{"formula": "In2La3", "case": "slab model of the (010) surface, ~7 Å thick, outermost In replaced by Ga", "xc": "v2-sregTM", "density of states within about 0.2 eV of the Fermi level [states/eV per atom]": 1.169}
{"formula": "Cl3CoCs", "sg": "P63/mmc, No. 194", "lab value": "ordered moment = 3.11 μB (single crystal, for Co, neutron diffraction)", "xc": "HSE06", "largest spin moment on one atom [μB]": 2.640}
{"formula": "Mg2CdZnSe4", "sg": "P3m1", "case": "(11-20) surface, 4.2 Å film", "xc": "HSE06", "surface energy [J/m²]": 0.31}
{"formula": "Mo2CrRuN4", "sg": "P3m1", "xc": "MS-B86bl", "density of states within about 0.2 eV of the Fermi level [states/eV per atom]": 0.618}
{"formula": "N7Sc5Y2", "sg": "Immm, No. 71", "case": "Pb_Y, substitution level 1/4", "xc": "HSE06", "remark": "doubtful: a missing or small moment may come from starting with too little spin, or none", "calculated gap between filled and empty levels [eV]": 0.000}
{"formula": "BHf(001)", "sg": "Cmcm, No. 63", "case": "8.0 Å thin film", "xc": "r²SCAN", "mean distance to the nearest neighbour [Å]": 2.118, "distance between the film's outermost nuclei [Å]": 6.558, "shortest distance between two atoms [Å]": 1.776}
{"formula": "Ge3MgSr(001)", "sg": "Cmcm, No. 63", "case": "8.1 Å thin film", "xc": "r2SCAN+rVV10", "calculated band gap [eV]": 0.00}
{"formula": "C4Hf2MoNb", "sg": "R3m, No. 160", "xc": "r²SCAN", "lattice constant a [Å]": 3.210, "lattice constant c [Å]": 31.14, "density [g/cm³]": 10.64, "mean distance to the nearest neighbour [Å]": 2.251, "shortest distance between two atoms [Å]": 2.204}
{"formula": "V3C", "sg": "Pnma", "case": "(010) surface, 6.5 Å film", "xc": "r2SCAN+rVV10", "calculated band gap [eV]": 0.00}
{"formula": "BaCu2GaS4", "sg": "I-42m", "case": "(100) surface, 15.8 Å film", "xc": "r²SCAN", "remark": "doubtful: the cell's symmetry or starting geometry may have kept it from a lower structure", "surface energy [J/m²]": 0.37}
{"formula": "ζ′-Au5Sn", "case": "Y_Au (next to 10 Au and 2 Sn), substitution level 1/20", "xc": "r²SCAN", "remark": "doubtful: it includes the strain energy of another functional's geometry", "substitution energy [eV]": -2.41}
{"formula": "C7Nb3Ta2Ti2", "sg": "Cm, No. 8", "case": "Ta_Ti^0 (site 2 of 2), supercell of 42 atoms", "xc": "HSE06", "density of states within about 0.4 eV of the Fermi level [states/eV per atom]": 0.270}
{"formula": "CsCu2Cl2I", "sg": "P21/m", "case": "(100) surface, 14.1 Å film", "xc": "r2SCAN+SOC", "remark": "doubtful: it includes the strain energy of another functional's geometry", "surface energy [J/m²]": 0.14}
{"formula": "HgC4N2H4Br2", "sg": "C2/m", "case": "neutral Br vacancy, 26-atom cell", "xc": "LDA", "net spin moment of the cell [μB]": 0.990, "largest spin moment on one atom [μB]": 0.574}
{"formula": "Ir2La2Ni(100)", "sg": "Immm, No. 71", "case": "4.3 Å thin film", "xc": "MS0", "density of states within about 0.2 eV of the Fermi level [states/eV per atom]": 0.857}
{"formula": "fluorite-type PtAl2", "sg": "Fm-3m", "case": "(311) surface, 14.2 Å film", "xc": "sX-LDA", "density of states within about 0.2 eV of the Fermi level [states/eV per atom]": 0.370}
{"formula": "LaTa2Fe3", "sg": "P4/mmm", "case": "(110) surface, 8.6 Å film", "xc": "optPBE-vdW", "remark": "doubtful: it includes the strain energy of another functional's geometry", "surface energy [J/m²]": 1.79}
{"formula": "CoNi5Zn6(010)", "sg": "Cmmm, No. 65", "case": "5.8 Å thin film", "xc": "SOGGA", "work function [eV]": 4.69}
{"formula": "C2Nb2TaV", "sg": "P3m1, No. 156", "xc": "PBEsol", "elastic constant C44 [GPa]": 61.96, "Poisson's ratio (Hill average)": 0.325, "longitudinal speed of sound in a polycrystal [km/s]": 6.226, "transverse speed of sound in a polycrystal [km/s]": 3.170, "elastic Debye temperature [K]": 449.6}
{"formula": "ordered Ta0.5Nb0.5Mo3", "sg": "P4/mmm, No. 123", "case": "Nb_Ta^0, supercell of 32 atoms", "xc": "r²SCAN", "density of states within about 0.4 eV of the Fermi level [states/eV per atom]": 0.495}
{"formula": "Mo5V3", "sg": "P4/mmm, No. 123", "case": "W_V (site 1 of 2), substitution level 1/12", "xc": "r2SCAN-L", "remark": "doubtful: it includes the strain energy of another functional's geometry", "substitution energy [eV]": 0.22}
{"formula": "Al3InP3Sb", "sg": "R3m, No. 160", "case": "Si_Al (next to 4 P), substitution level 1/12", "xc": "r2SCAN+D3(BJ)-ATM", "calculated gap between filled and empty levels [eV]": 0.000}
{"formula": "trirutile O6Ta2V", "xc": "r2SCAN+rVV10", "remark": "not the ground state", "largest spin moment on one atom [μB]": 2.212}
{"formula": "AgCo2Sn4(10-11)", "sg": "R-3m, No. 166", "case": "10.7 Å thin film", "xc": "r²SCAN", "mean distance to the nearest neighbour [Å]": 2.584, "distance between the film's outermost nuclei [Å]": 9.426, "shortest distance between two atoms [Å]": 2.507}